Compound; Symmetry; Case; Functional; Remark; Result; lab value
copper indium telluride; I-42d; -; r²SCAN; -; "lattice constant a 6.233 Å; lattice constant c 12.49 Å; density 5.937 g/cm³; mean distance to the nearest neighbour 2.645 Å; shortest distance from Cu to its first shell of neighbours 2.585 Å; longest distance from Cu to its first shell of neighbours 2.585 Å"; a = 6.179, c = 12.36 Å (tetragonal), density = 6.1 g/cm³ (chalcopyrite)
ilmenite-type zinc metasilicate; -; uniaxially strained by -1.5% along [1-100]; MS1; doubtful: the cell isn't fully relaxed; "energy relative to the unstrained cell 2.261 meV/atom; uniaxial stress, positive in tension -4.866 GPa"; -
Ga3AlSb4; Amm2; -; HSE06; -; calculated smallest direct gap 0.903 eV; -
Na2Mg2Si2O7; P-31m; -; MACE-MPA-0 (machine-learned potential); -; volume 11.2 Å³ per atom; -
NiAs-type SnCu; P63/mmc; +4.5% shear strain between [0001] and [11-20]; PET-OMAD-S (machine-learned potential); -; lowest optical phonon at the zone centre (negative if imaginary) 105.4 cm⁻¹; -
CaSnF6; P312; -; DD-RSH-CAM; -; calculated band gap 12.80 eV; -
PtRh2; Cmcm; -; PBEsol; -; calculated band gap 0.00 eV; -
LuPd2Sn; Fm-3m; +2.25% shear strain between [001] and [110]; WC; -; "density of states within about 0.2 eV of the Fermi level 0.440 states/eV per atom; mean Fermi velocity 5.732 10⁵ m/s"; -
CsLi2BiBr6; R-3; (10-10)-plane biaxial strain: +1%, cell clamped out of plane; PBEsol+D3(BJ); -; calculated band gap 3.27 eV; -
SrPbSe2; P4/mmm; -; PBEsol; without LO-TO splitting; top optical phonon 156 cm⁻¹; -
Rb2AgF5; P4/mmm; -; SevenNet-l3i5 (machine-learned potential); -; "elastic constant C44 3.92 GPa; Poisson's ratio (Hill average) 0.329; longitudinal speed of sound in a polycrystal 2.633 km/s; transverse speed of sound in a polycrystal 1.330 km/s; elastic Debye temperature 160.8 K"; -
MgSc2SiN4; I-42m; -; r²SCAN; -; volume 12.6 Å³ per atom; -
alpha-tin monosulfide; -; under 2 GPa pressure; PBEsol; -; "lowest optical phonon at the zone centre (negative if imaginary) 37.91 cm⁻¹; mean lattice thermal conductivity at 300 K 2.495 W/(m K); mean lattice thermal conductivity at 300 K with a single isotope of each element 2.539 W/(m K)"; SnS (Pnma) at ambient pressure: thermal conductivity = 2.42 W/(m K) (single crystal, 300 K, light flash and DSC)
PtCuSb2; P-3m1; -; PBEsol; -; "elastic constant C13 73.13 GPa; elastic constant C33 195.6 GPa; elastic constant C44 34.50 GPa; Poisson's ratio (Hill average) 0.359; longitudinal speed of sound in a polycrystal 3.833 km/s; transverse speed of sound in a polycrystal 1.795 km/s"; -
zircon-type LuVO4; I41/amd; at 6 GPa; r²SCAN; -; volume 12.3 Å³ per atom; LuVO4 (I41/amd) at ambient pressure: volume = 12.80 Å³/atom (298 K, diffraction)
Zn5S2Se3; Imm2; -; r²SCAN; -; "lowest optical phonon at the zone centre (negative if imaginary) 56.44 cm⁻¹; mean lattice thermal conductivity at 300 K 15.99 W/(m K); mean lattice thermal conductivity at 300 K with a single isotope of each element 16.71 W/(m K)"; -
tellurium dioxide; Fdd2; uniaxially strained by +2% along [010]; SOGGA; doubtful: it relaxed to a cell whose proportions differ from the given one's by over 8%; volume 15.2 Å³ per atom; unstrained TeO2 (P41212): volume = 14.66 Å³/atom (diffraction)
WZ indium phosphide; -; -1.6% (11-20) biaxial strain; WC; -; calculated band gap 0.68 eV; InP (P63mc): band gap = 1.42 eV (nanostructure, 300 K, photoluminescence)
Ti5MoCN5; P3m1; -; HSE06; -; volume 9.5 Å³ per atom; -
Cu6ZnGe; P-6m2; -; r2SCAN+SOC; -; volume 12.1 Å³ per atom; -
AlBSb2; Pmn21; -; PBEsol; -; calculated band gap 0.00 eV; -
FeCo4Zn3; P4/mmm; -; MACE-MPA-0 (machine-learned potential); -; volume 12.0 Å³ per atom; -
MgCd3SeTe3; P3m1; uniaxially strained by +1.5% along [11-20]; HSEsol; -; volume 32.3 Å³ per atom; -
tin monoxide; Pmn2_1; -2% (001) biaxial strain; r2SCAN+rVV10; -; volume 18.9 Å³ per atom; unstrained SnO (P4/nmm): volume = 17.46 Å³/atom (diffraction)
In4AlSb5; Imm2; -; PBEsol; -; "shear modulus (Hill average) 22.00 GPa; Young's modulus (Hill average) 56.64 GPa; Poisson's ratio (Hill average) 0.287; Vickers hardness (empirical estimate) 3.322 GPa; longitudinal speed of sound in a polycrystal 3.682 km/s; transverse speed of sound in a polycrystal 2.012 km/s"; -
SrCaAl2Si2O8F2; C2; (010)-plane biaxial strain: -2.25%, cell clamped out of plane; GW (G0W0@r2SCAN); -; calculated band gap 8.54 eV; -
Sr2CaInN; P4/mmm; -; MACE-MPA-0 (machine-learned potential); -; energy of formation -0.53 eV per atom; -
MgSc2N; P6_3/mmc; -; r²SCAN; -; density of states within about 0.2 eV of the Fermi level 0.945 states/eV per atom; -
CsLi2As; R-3m; -; LDA; -; mean electron mass 0.19 electron masses; -
MnPd2In; Fm-3m; -1.5% biaxial strain in the (001) plane; LDA; -; calculated band gap 0.00 eV; -
Ca3Mg2Cu2P4; P-3m1; -; PBEsol; doubtful: the gap is so narrow that the bands may be inverted; mean electron mass 0.47 electron masses; -
Nb5Mo3; P4/mmm; +2% (100) biaxial strain; PBEsol; without LO-TO splitting; top optical phonon 244 cm⁻¹; -